orthorhombic Cu2GeSe3 (Imm2, No. 44), (001) biaxial strain, ε = +0.5% | DFT-r2SCAN | maximum distance from Se to its first-shell neighbors 2.508 Å
Sn2Pb2P2IBr, 2D sheet | r2SCAN+D3(BJ) (remark: doubtful) | conduction band minimum below the vacuum level 4.2 eV
Sc4C3 (R-3m, No. 166) | DFT (LDA) | K0 130 GPa; vs lab value: Sc4C3 (I-43d): bulk modulus = 157 GPa
TaW (I41/amd) | PET-OMat-S (machine-learned potential) | formation enthalpy -0.1 eV atom⁻¹
WTiSe3Te, 2D sheet | DFT-PBE | length of lattice vector a 3.441 Å | unit cell dimension b 6.044 Å | mean distance to the closest neighbouring atom 2.588 Å | distance between the outermost atomic planes 3.529 Å | smallest first-neighbour distance of tungsten 2.555 Å | maximum distance from W to its first-shell neighbors 2.742 Å
CsCl-type PdAl | MS2 | near-Fermi-level density of states (DOS, window half-width ≈ 0.2 eV) 0.315 states/eV per atom | mean magnitude of the group velocity on the Fermi surface 9.851 10⁵ m/s
ScTaC2 (R-3m), +1.6% biaxial strain in the (0001) plane, other dimensions held | PET-OMAD-S (machine-learned potential) | lowest zone-center optical phonon frequency (negative if imaginary) 178.1 cm⁻¹
Al3PAs2 (P3m1) | DFT-PBE (remark: without LO-TO splitting) | ω_max(Γ) 418 cm⁻¹
As2Te3, 2D sheet | PBEsol+D3 | conduction band minimum below the vacuum level 3.7 eV
Pt2TlS3 (P-3m1, No. 164), (0001) biaxial strain, ε = -1.5% | SevenNet-l3i5 (machine-learned potential) | strain energy per atom 3.102 meV atom⁻¹ | average in-plane stress (σxx + σyy)/2 (tensile > 0) -1.435 GPa
GaAl2PAs2 (P3m1, No. 156) | rSCAN | computed lowest direct bandgap 1.720 eV
ordered Ta0.5Nb0.5Se4 (P422, No. 89) | DFT-PBEsol (remark: doubtful: it includes the strain energy of another functional's geometry) | formation enthalpy -0.6 eV atom⁻¹
Al2NP (P3m1, No. 156), +4.5% [0001]/[1-100] shear strain | DFT-PBEsol (remark: without LO-TO splitting) | ω_max(Γ) 646 cm⁻¹
monoclinic HfO2 (P21/c), at 7.5 GPa | WC (remark: doubtful) | harmonic mean of the directional hole effective masses 1.500 m₀
TaNb2VO10 (Pm, No. 6), under uniaxial strain of -0.5% in the [100] direction | DFT-PBEsol | maximum distance from Ta to its first-shell neighbors 2.176 Å | average strain perpendicular to the loading direction 0.091 %
ordered In0.5Ga0.5As (P3m1, No. 156), using the InGaP2 cell parameters | PBE+D3 (remark: doubtful: the gap is so narrow that the bands may be crossed or inverted) | computed VBM–CBM gap 0.0 eV; vs lab value: unstrained In0.5Ga0.5As (alloy, F-43m): band gap = 0.81 eV
ordered Ga0.75Al0.25N (Cm, No. 8), (001) biaxial strain, ε = +3% | DFT-PBE | cell volume per atom 12 Å³/atom
CdZn2SSe2 (Cm, No. 8), under uniaxial strain of +1% in the [100] direction | DFT-PBEsol | cell volume per atom 24 Å³/atom
ordered CdSe0.25Te0.75 (Pmm2, No. 25) | bond-order (force field) | energy per atom referenced to the Pm structure -2.99 meV atom⁻¹
KLaBi (I4/mmm, No. 139), +2.25% [001]/[100] shear strain | DFT-PBE | near-Fermi-level density of states (DOS, window half-width ≈ 0.2 eV) 0.637 states/eV per atom | strain energy per atom 0.526 meV atom⁻¹ | stress in shear 0.185 GPa
YBi2O4Cl (P4/mmm, No. 123) | GW (G0W0 from PBE) | computed lowest direct bandgap 2.439 eV
Pb2ZrTiO6 (P4/mmm, No. 123), at p = 5 GPa | DFT (LDA) | computed VBM–CBM gap 2.2 eV
LiAuSb (P-43m) | rev-vdW-DF2 | near-Fermi-level density of states (DOS, window half-width ≈ 0.4 eV) 0.456 states/eV per atom | total energy with respect to the F-43m-ordered phase 85.19 meV atom⁻¹
TiSi4C5 (R3m, No. 160), (0001) biaxial strain, ε = +1% | DFT-PBEsol | length of lattice vector a 3.145 Å | c-axis length 38.59 Å | crystallographic density Dx 3.320 g/cm³ | mean distance to the closest neighbouring atom 1.907 Å | smallest first-neighbour distance of carbon 1.882 Å | maximum distance from C to its first-shell neighbors 2.057 Å